Ca₂LiNTe (P4/mmm), neutral vacant Li site, 30-atom cell by HSE06 => computed widest gap near the Fermi level 1.172 eV, computed gap between filled and empty levels 0.000 eV, net spin moment of the cell 1 μB, largest spin moment on one atom 0.186 μB
gallium sulfide GaS (R3̄m), Hg atom occupying a Ga lattice site, 1 in 14 by r²SCAN+D3(BJ) => computed widest gap near the Fermi level 1.707 eV, computed gap between filled and empty levels 0.000 eV [experimental value: GaS (3-layer polytype, R-3m): band gap 2.55 eV (film, room-temperature photoluminescence)]
cesium lead indium chloride CsPbInCl₆ (P312) by r²SCANh => computed widest gap near the Fermi level 4.646 eV, computed gap between filled and empty levels 4.646 eV
MgY2O4 (Imma), Sr substituting for Y (6-fold site), 1 in 8 by HSE12 => computed widest gap near the Fermi level 3.943 eV, computed gap between filled and empty levels 0.853 eV, net spin moment of the cell 1 μB, largest spin moment on one atom 0.465 μB
cubic MgO₂, In atom occupying a Mg lattice site, 6.25% In by rev-vdW-DF2 => computed widest gap near the Fermi level 1.364 eV, computed gap between filled and empty levels 1.364 eV [experimental value: MgO2 (Pa-3): optical gap 4.41 eV (nanostructure, UV-Vis absorption)]
Al₂SSe₂ (I4₁md) by PBEsol => computed widest gap near the Fermi level 2.471 eV, computed gap between filled and empty levels 2.471 eV
wolframite-type InO₄V, Hg atom occupying an In lattice site, 1 in 4 by PBEsol (remark: doubtful: the moment doesn't fit the electron count, so bands are partly filled on this k-mesh) => computed widest gap near the Fermi level 1.340 eV, computed gap between filled and empty levels 0.000 eV
wurtzite-derived beta-CuGaO₂, In atom occupying a Ga lattice site, 6.25% In by HSE06 (remark: doubtful: the cell isn't fully relaxed) => computed widest gap near the Fermi level 1.008 eV, computed gap between filled and empty levels 1.008 eV [experimental value: undoped CuGaO2 (Pna21): band gap 1.47 eV (powder, diffuse reflectance absorption edge)]
Cu2ZnSiS4 (Pmn21), Pd substituting for Zn, 1 in 4 by r2SCAN => computed widest gap near the Fermi level 1.640 eV, computed gap between filled and empty levels 0.000 eV [experimental value: undoped Cu2ZnSiS4 (wurtz-stannite, Pmn21): band gap 2.97 eV (300 K, indirect)]
H2MnSeO5 (C2/c) by HSE12s (remark: not the ground state) => computed widest gap near the Fermi level 4.123 eV, computed gap between filled and empty levels 4.123 eV, largest spin moment on one atom 4.648 μB
cesium uranium sulfide Cs₂US₄ (I4/mmm), Nb atom occupying a U lattice site, 1 in 5 by PBEsol => computed widest gap near the Fermi level 0.551 eV, computed gap between filled and empty levels 0.000 eV
rhombohedral Ba₂BiO₆Ta by HSE06 => computed widest gap near the Fermi level 3.606 eV, computed gap between filled and empty levels 3.606 eV [experimental value: Ba2BiO6Ta (R-3): band gap 3.2 eV (film, 40 nm, optical absorption)]